DFT results

DFT-r2SCAN run on pyrochlore Bi2O7Sn2 (Fd-3m, No. 227) finished: hole effective mass m_h* harmonically averaged over directions = 3.287 mₑ
DFT (LDA) run on ScGa2Al3N6 (P3m1) finished: hole effective mass m_h* harmonically averaged over directions = 0.896 mₑ
vdW-DF2 run on Ga4S2SeTe (P3m1, No. 156), (0001)-plane biaxial strain: +1.6% (remark: doubtful: the gap is so narrow that the bands may be inverted) finished: hole effective mass m_h* harmonically averaged over directions = 0.181 mₑ
rev-vdW-DF2 run on S3Se5W4 (P3m1, No. 156), (0001)-plane biaxial strain: -1% finished: hole effective mass m_h* harmonically averaged over directions = 0.958 mₑ, energy difference ΔE with respect to the unstrained lattice = 3.240 meV/atom, avg. in-plane stress (+ = tension) = -2.589 GPa
LAK run on Br6CdCs2Pb (Fm-3m, No. 225), (001)-plane biaxial strain: +1% finished: hole effective mass m_h* harmonically averaged over directions = 0.540 mₑ
vdW-DF-cx run on MoS8W3 (Imm2, No. 44), under uniaxial strain of +1% in the [100] direction finished: hole effective mass m_h* harmonically averaged over directions = 0.635 mₑ
TASK run on ZrPtS4 (P2/m) finished: hole effective mass m_h* harmonically averaged over directions = 0.566 mₑ
DFT-PBEsol run on GeO8Si3 (C2, No. 5), under uniaxial strain of -2.4% in the [100] direction (remark: doubtful) finished: hole effective mass m_h* harmonically averaged over directions = 2.420 mₑ
DFT-PBEsol run on BiNa2NbO6 (R3, No. 146) (remark: doubtful) finished: hole effective mass m_h* harmonically averaged over directions = 3.086 mₑ
PBEsol+D3(BJ) run on Ba2O5Sb2 (P2_1/c, No. 14), (001)-plane biaxial strain: -1% (remark: doubtful) finished: hole effective mass m_h* harmonically averaged over directions = 1.171 mₑ
DFT-PBEsol run on AuO2Sb (P3m1, No. 156) (remark: doubtful) finished: hole effective mass m_h* harmonically averaged over directions = 1.032 mₑ
DFT-r2SCAN run on Ba2O6TiZr (Fm-3m, No. 225), under 5 GPa pressure (remark: doubtful) finished: hole effective mass m_h* harmonically averaged over directions = 1.219 mₑ
GFN1-xTB (tight binding) run on 3C-CSi, under uniaxial strain of +0.75% in the [110] direction finished: hole effective mass m_h* harmonically averaged over directions = 0.724 mₑ, energy difference ΔE with respect to the unstrained lattice = 0.688 meV/atom, σ (uniaxial, tension positive) = 2.608 GPa; vs measured: unstrained CSi (3C, F-43m): hole mass 0.45 m_e
DFT-PBE run on SnGe3Te4 (R-3m) finished: hole effective mass m_h* harmonically averaged over directions = 0.033 mₑ, Voigt–Reuss–Hill shear modulus = 37.00 GPa, Young's modulus (Voigt–Reuss–Hill average) = 87.51 GPa, single-crystal elastic constant C11 = 92.50 GPa, single-crystal elastic constant C12 = 15.14 GPa; vs measured: SnGe3Te4 (alloy, R3m): shear modulus 16.5 GPa (resonant ultrasound spectroscopy at room temperature), Young's modulus 42.9 GPa (resonant ultrasound spectroscopy at room temperature)
DFT-PBE run on STe2Zn3 (C222, No. 21), (001)-plane biaxial strain: +1.2% finished: hole effective mass m_h* harmonically averaged over directions = 0.227 mₑ, energy difference ΔE with respect to the unstrained lattice = 1.409 meV/atom, avg. in-plane stress (+ = tension) = 0.716 GPa
r2SCAN+rVV10 run on MgO6Sn5 (P4mm, No. 99), +1.5% biaxial (001) strain at constant perpendicular cell length finished: hole effective mass m_h* harmonically averaged over directions = 1.403 mₑ
DFT-PBE run on Cd2IP, 2D sheet, using the Cd2AsI cell parameters finished: hole effective mass m_h* harmonically averaged over directions = 0.114 mₑ
DFT-PBE run on SeTe2Zn3 (P3m1, No. 156) finished: hole effective mass m_h* harmonically averaged over directions = 0.209 mₑ
DFT-PBEsol run on Al6AsP5 (Cm, No. 8) finished: hole effective mass m_h* harmonically averaged over directions = 0.355 mₑ
DFT-r2SCAN run on HfZr3O8 (C222) (remark: doubtful) finished: hole effective mass m_h* harmonically averaged over directions = 1.964 mₑ
DFT-PBEsol run on InI, sheet, +0.8% biaxial strain in its plane finished: hole effective mass m_h* harmonically averaged over directions = 0.241 mₑ, energy difference ΔE with respect to the unstrained lattice = 0.278 meV/atom, average in-plane stress (tensile positive) = 0.222 N/m
r2SCAN+rVV10 run on GeO4Sn3 (Cm, No. 8), under 2 GPa pressure finished: hole effective mass m_h* harmonically averaged over directions = 0.787 mₑ
DFT-PBEsol run on BaHf2O6Sr (P4/mmm, No. 123), (110)-plane biaxial strain: +1.6% (remark: doubtful) finished: hole effective mass m_h* harmonically averaged over directions = 1.389 mₑ
DFT-r2SCAN run on CdIn4O8Zn (F-43m, No. 216), under 20 GPa pressure (remark: doubtful) finished: hole effective mass m_h* harmonically averaged over directions = 1.712 mₑ